Calculated properties

compound  space group  case  theory  remark  result  experiment
Sr3PbTe4  P4/mmm  -  PBEsol  -  elastic constant C13 9.81 GPa; elastic constant C33 91.86 GPa; elastic constant C44 12.85 GPa; Poisson's ratio (Hill average) 0.258; longitudinal speed of sound in a polycrystal 3.407 km/s; transverse speed of sound in a polycrystal 1.946 km/s  -
lithium hexafluorostannate  P-31m, No. 162  -  r²SCAN+D3(BJ)-ATM  -  volume 10.5 Å³ per atom  -
AgPbAlTe3  Cm, No. 8  -  r²SCAN  -  energy of formation -0.37 eV per atom  -
MoZn2Ga  P4/mmm, No. 123  -  HSE12s+SOC  -  calculated band gap 0.00 eV  -
NbCo4Ag  F-43m, No. 216  -  vdW-DF  -  net moment 0.67 μB per atom  -
BaNiZn  P-6m2  -  PBEsol+DMFT  -  largest lasting moment of a d shell in the paramagnet 0.029 μB; largest instantaneous moment of a d shell 0.845 μB; mass enhancement of the quasiparticles 1.105  -
ordered ZrS0.5Se0.5Te  P3m1, No. 156  -  r²SCAN+D3(BJ)  without LO-TO splitting  top optical phonon 312 cm⁻¹  -
palladium dioxide  P-3m1, No. 164  -  LDA  doubtful: it relaxed to a cell whose proportions differ from the given one's by over 8%  elastic constant C13 36.74 GPa; elastic constant C33 49.91 GPa; elastic constant C44 23.30 GPa; Poisson's ratio (Hill average) 0.241  -
BiSbTe3  P2/m, No. 10  -  rVV10  -  volume 35.2 Å³ per atom  -
manganese tungstate  P-1, No. 2  -  HISS  not the ground state  volume 11.5 Å³ per atom  MnWO4 (P2/c): volume = 11.58 Å³/atom (diffraction)
H4GeNCl3  R3, No. 146  -  G0W0+BSE  -  binding energy of the lowest direct exciton 0.652 eV; energy of the lowest bright exciton 4.409 eV; refractive index at 589 nm with excitons 1.837  -
ordered Cd0.25Zn0.75S  R3m, No. 160  under 0.5 GPa pressure  Stillinger-Weber (force field)  without LO-TO splitting  top optical phonon 463 cm⁻¹  -